First-principles data

According to r²SCAN, AlTa₃C₂ (space group P6₃/mmc) (pressurized to 16 GPa) has a volume per atom of 12 Å3/atom. Measurements on AlTa3C2 (P63/mmc) at ambient pressure find a volume of 13.32 Å³/atom (293 K, diffraction).
According to r²SCAN, Ir₃Re (space group P6₃/mmc) has a volume per atom of 14 Å3/atom.
According to HISS, MnCd₂S₃ (space group P6₃mc) (remark: not the ground state) has a volume per atom of 24 Å3/atom.
According to HSE06+D3(BJ), 3R-NbS2 (space group R3m) has a volume per atom of 18 Å3/atom.
At the HSE06 level, ZrTaW2Si2 (space group Fmm2) shows a volume per atom of 16 Å3/atom.
At the LDA level, rhombohedral BaBiO3 (space group R-3) shows a volume per atom of 16 Å3/atom. In the lab, BaBiO3 (R-3) shows a volume of 16.52 Å³/atom (diffraction).
According to PBEsol, Au₆ZrSc (space group P4/mmm) has a volume per atom of 18 Å3/atom.
According to GFN1-xTB (tight binding), AlIn₂P₂As (space group I4̄m2) (-1.6% (001) biaxial strain) has a volume per atom of 24 Å3/atom.
According to PBEsol, AlW (space group P4/nmm) has a volume per atom of 15 Å3/atom.
At the HSE06 level, PbGe₄S₂Se₃ (space group R3m) shows a volume per atom of 23 Å3/atom.
According to HISS, kesterite-type copper zinc tin selenide has a volume per atom of 23 Å3/atom. Measurements on Cu2ZnSnSe4 (I-42m) find a volume of 22.93 Å³/atom (diffraction).
At the SevenNet-0 (machine-learned potential) level, VLaNaO₄ (space group P4/nmm) (-0.75% uniaxial deformation along [001]) (remark: not the ground state) shows a volume per atom of 13 Å3/atom.
At the LDA level, CdLi₂I₄ (space group P4̄2m) (-1.2% (001) biaxial strain) shows a volume per atom of 33 Å3/atom.
At the PBEsol level, AuCuY₂ (space group Fm3̄m) shows a volume per atom of 21 Å3/atom.
According to r²SCAN, AlAgZr₂ (space group P4/mmm) has a volume per atom of 19 Å3/atom.
According to SCAN, Rh₃V (space group Pm3̄m) has a volume per atom of 13 Å3/atom. Experimentally, Rh3V (Pm-3m) has a volume of 13.55 Å³/atom (diffraction).
According to r²SCAN, GaPt₂Mn (space group Fm3̄m) has a volume per atom of 15 Å3/atom.
At the r²SCAN level, PbCdGePAs (space group P1) shows a volume per atom of 25 Å3/atom.
According to HSE06, Ba₃As₂P₄N₈O₆ (space group P1̄) (-2.4% uniaxial deformation along [001]) has a volume per atom of 14 Å3/atom.
According to LDA, ordered SnS₀.₅Se₀.₅ (space group R3̄m) has a volume per atom of 24 Å3/atom.
According to PET-OMat-S (machine-learned potential), NbZrCN (space group Pmm2) has a volume per atom of 12 Å3/atom.
At the PBEsol level, AlInTi₂C (space group P4/mmm) shows a volume per atom of 14 Å3/atom.
At the r²SCAN level, In₂CuAgTe₄ (space group I4̄) (pressurized to 2 GPa) shows a volume per atom of 31 Å3/atom.
According to HSEsol, ordered Sn₀.₅Si₀.₅Pb₃ (space group P3m1) has a volume per atom of 36 Å3/atom.
At the PBEsol level, AuRhNb₆ (space group Pm3̄) shows a volume per atom of 17 Å3/atom.
At the MS2 level, InRuSc₂ (space group P4/mmm) (pressurized to 4.5 GPa) shows a volume per atom of 18 Å3/atom. As measured, InRuSc2 (P4/mmm) at ambient pressure has a volume of 19.23 Å³/atom (293 K, diffraction).
At the PBEsol level, Mg₂Ge₂P₃Bi (space group C2) shows a volume per atom of 24 Å3/atom.
According to LDA, RuNi5Sn2 (space group I4/mmm) (remark: doubtful) has a volume per atom of 13 Å3/atom.
At the r²SCAN level, cubic antiperovskite Sr₃GeO (space group Pm3̄m) shows a volume per atom of 26 Å3/atom. In experiments on Sr3GeO (Pnma), the volume is 25.73 Å³/atom (diffraction).
At the PET-OMat-S (machine-learned potential) level, SnNa₂MgS₄ (space group I4̄) shows a volume per atom of 27 Å3/atom.
According to LDA, SbAuNiSn (space group P3m1) has a volume per atom of 19 Å3/atom.
According to r²SCAN, GaTa₄Ge (space group I422) has a volume per atom of 17 Å3/atom.